First-principles data

WC gives Sr3MgN [Pm-3m] a V/N of 29.9 A^3/atom.
r2SCAN+rVV10 predicts that Fe6TiTa3Sc2 [I4mm] has a V/N of 14.1 A^3/atom.
r2SCAN+SOC gives orthorhombic tungsten monoboride (+1% uniaxial strain along [001]) a V/N of 10.4 A^3/atom. In the lab, unstrained WB (I41/amd) shows a volume of 10.27 Å³/atom (diffraction).
HSEsol+SOC gives Lu3N2 [P-3m1] a V/N of 16.2 A^3/atom.
DFT-r2SCAN gives HgMg3O4 [P3m1] a V/N of 13.1 A^3/atom.
DFT-PBEsol predicts that NbPO5 [P4/nmm] has a V/N of 12.1 A^3/atom. When NbPO5 (P4/n) is measured, the volume is 11.97 Å³/atom (diffraction).
DFT-r2SCAN gives α-TeO2 [P41212] (-3% biaxial strain in the (110) plane) a V/N of 14.2 A^3/atom. In experiments on unstrained TeO2 (P41212), the volume is 14.70 Å³/atom (diffraction).
AM05 predicts that Al4N3P [P-43m] has a V/N of 12.7 A^3/atom.
DFT-PBEsol predicts that ZnCoMn2 [P4mm] (remark: doubtful) has a V/N of 11.4 A^3/atom.
PET-OMat-S (machine-learned potential) gives Pt2TaMg [P4/mmm] a V/N of 16.2 A^3/atom.
PET-OMat-S (machine-learned potential) predicts that LaPdCuZn [R3m] (-3.6% biaxial strain in the (11-20) plane) has a V/N of 19.6 A^3/atom.
DFT-PBEsol predicts that TaW2Ti [Pm] has a V/N of 16.1 A^3/atom.
DFT-r2SCAN predicts that rock-salt lead(II) selenide [Fm-3m] (-1.2% biaxial strain in the (110) plane) has a V/N of 29.0 A^3/atom. When unstrained PbSe (Fm-3m) is measured, the volume is 28.71 Å³/atom (diffraction).
DFT-r2SCAN gives BiSbNb2O8 [P-1] a V/N of 13.9 A^3/atom.
DFT-PBEsol predicts that Zn3Se2O [Cmc21] has a V/N of 18.1 A^3/atom.
MS2 gives Sc2SeS [R3m] a V/N of 18.9 A^3/atom.
r2SCAN+rVV10 gives Co4Ir3Ni [C222] a V/N of 12.2 A^3/atom.
DFT-HSE06 gives beta-MoB2 [R-3m] (at 10 GPa) a V/N of 8.7 A^3/atom. In the lab, MoB2 (P6/mmm) at ambient pressure shows a volume of 8.14 Å³/atom (diffraction).
DFT-r2SCAN gives LaYMo2N6 [Pm] (-2.4% uniaxial strain along [001]) a V/N of 16.0 A^3/atom.
r2SCAN+D4 gives Hg2ZnSSe2 [Cm] a V/N of 25.5 A^3/atom.
SCAN+rVV10 gives AgAlO2 [P63/mmc] a V/N of 10.9 A^3/atom. Experiment gives AgAlO2 (P63/mmc) a volume of 11.09 Å³/atom (diffraction).
DFT-HSE06 predicts that TaNbGaB [Cm] has a V/N of 14.9 A^3/atom.
DFT-PBEsol predicts that PbRaSe2 [R-3m] has a V/N of 33.2 A^3/atom.
DFT-r2SCAN predicts that In3Ru2Ta3 [P-62m] has a V/N of 18.1 A^3/atom.
DFT-r2SCAN gives Al3Ga2P3Sb2 [R3m] a V/N of 23.7 A^3/atom.
SevenNet-0 (machine-learned potential) predicts that PdSe2F [C2221] has a V/N of 18.9 A^3/atom.
HSE06+D3(BJ) gives Ta4Se3S5 [Cm] a V/N of 18.8 A^3/atom.
DFT (LDA) gives Al2AuZr [P4/mmm] a V/N of 16.8 A^3/atom.
PET-MAD-S 1.6 (machine-learned potential) gives LiAu [P213] a V/N of 15.4 A^3/atom.
DFT-r2SCAN gives BaScAl [P4/nmm] a V/N of 33.3 A^3/atom.
optB88-vdW predicts that TiNb3C2Ge2 [P3m1] has a V/N of 14.4 A^3/atom.
DFT-r2SCAN gives magnesium carbonate [P321] (-1% uniaxial strain along [0001]) a V/N of 9.3 A^3/atom. As measured, unstrained MgCO3 (R-3c) has a volume of 9.32 Å³/atom (diffraction).